According to LDA, Zr2TiNiSi4 (Pm, No. 6) has a DOS near EF (about ±0.2 eV) of 0.511 states/eV per atom.
As measured, CaCd2As2 (P-3m1) has a volume of 23.99 Å³/atom (diffraction). At the PBEsol+D3(BJ) level, CaCd2As2 (P-3m1, No. 164) shows a mean atomic volume of 22.4 A^3/atom.
According to PBEsol, GeSiN2O (Cc, No. 9) ((001) plane strained biaxially by +1%) has a mean atomic volume of 13.1 A^3/atom.
According to MACE-MPA-0 (machine-learned potential), Nb4TaC2N3 (P-6m2, No. 187) has a c44 of 82.63 GPa, an isotropic Poisson ratio (VRH) of 0.339, a speed of sound (longitudinal, polycrystalline) of 7.448 km/s, a polycrystalline shear wave velocity of 3.675 km/s and a Debye temperature ΘD from the average sound velocity of 548.2 K.